compound  space group  system  theory  remark  result  expt.
MoReS3Se  Pm  nanosheet, 3 layers  rev-vdW-DF2  -  density of states within about 0.2 eV of the Fermi level 0.531 states/eV per atom  -
Pd5AlI2  I4/mmm  -  PBE+D3(BJ)  -  density of states within about 0.2 eV of the Fermi level 0.404 states/eV per atom  -
TiNb3C4  Pm-3m  -  PBEsol  -  bulk modulus 310 GPa  -
SiO2  -  (0001) surface slab, about 7 Å thick, with S for the outermost O  PBE+D3(BJ)  -  ionization energy 7.1 eV  -
In4Sb3As  P-43m  -  PBEsol  -  bulk modulus 45 GPa  -
TiCrCo4  F-43m  Ta substituting for Ti, 1 in 4  PBE  -  density of states within about 0.4 eV of the Fermi level 1.479 states/eV per atom; spin polarisation near the Fermi level -11.66 %; net spin moment of the cell 26.84 μB; largest spin moment on one atom 2.603 μB  -
Pd3In  Pm-3m  (111) surface, 6.8 Å film  PET-MAD-S 1.6 (machine-learned potential)  -  surface energy 1.3 J/m2  -
L12 Fe3Ge(111)  -  8.3 Å film  PBE  -  work function 4.6 eV  -
Ti3CN2  Immm  neutral vacant Ti site (site 1 of 2), 30-atom cell  PBEsol  -  mean outward shift of the defect site's first shell of neighbours 0.071 Å; largest shift of a host atom 0.096 Å  -
HfZr2CN2  Imm2  -  PBE  -  volume 12 Å³/atom  -
TiW3Al2C2(11-20)  P3m1  4.5 Å film  PBEsol  -  work function 3.9 eV  -
CuAu-I-type Ga2SbAs  -  -  PET-OMat-S (machine-learned potential)  -  bulk modulus 51 GPa  -
In5GaSe3Te2S  -  nanosheet  revPBE  doubtful  ionization energy 5.6 eV  -
VTaSe4(010)  Cmmm  8.9 Å film  PBE  -  surface energy 0.1 J/m2  -
Al2AsSb  R3m  (11-20) surface, 10.5 Å film  PBEsol+D3(BJ)  doubtful: it includes the strain energy of another functional's geometry  surface energy 0.9 J/m2  -
Cd2ZnS2Se  Imm2  -  MACE-MPA-0 (machine-learned potential)  -  energy of formation -0.7 eV/atom  -
TiMo3CN3  P3m1  neutral Ti-on-Mo antisite (site 3 of 3), 32-atom cell, from the pure elements  PET-OMat-S (machine-learned potential)  -  defect formation energy -1.7 eV  -
Zr  Cmcm  Ca substituting for Zr, under -1.5% of biaxial strain in the (10-10) plane, 6.25% Ca  PBE  -  lattice constant a 3.174 Å; lattice constant b 5.742 Å; lattice constant c 5.096 Å; mean distance from the doped site to its 12 nearest neighbours 3.249 Å; change in volume per atom 0.955 %  -
YCu  Pm-3m  (110) surface, 7.4 Å film  r2SCAN  -  work function 3.2 eV  -
cubic ZnS(110)  -  11.6 Å film  HSE06@PBE  -  electron affinity 3.3 eV  electron affinity = 3.8 eV ((110) face, photoemission ionisation energy minus band gap)
TiMoN2(10-10)  P-3m1  7.4 Å film  PBEsol  -  mean distance to the nearest neighbour 2.067 Å; distance between the film's outermost nuclei 6.117 Å; shortest distance between two atoms 1.982 Å  -
Zn5S3Se2  Cm  neutral vacant S site (site 3 of 3), 30-atom cell  HSE06@PBE  -  calculated widest gap near the Fermi level 2.392 eV; calculated gap between filled and empty levels 2.392 eV  -
Ca2Au2Pb(100)  P4/mbm  11.7 Å film  PBE+D3(BJ)  -  work function 2.9 eV  -
rhombohedral FeF3  R-3c  Cl substituting for F, 1 in 24  LDA  not the ground state  net spin moment of the cell 39.99 μB; largest spin moment on one atom 4.330 μB  -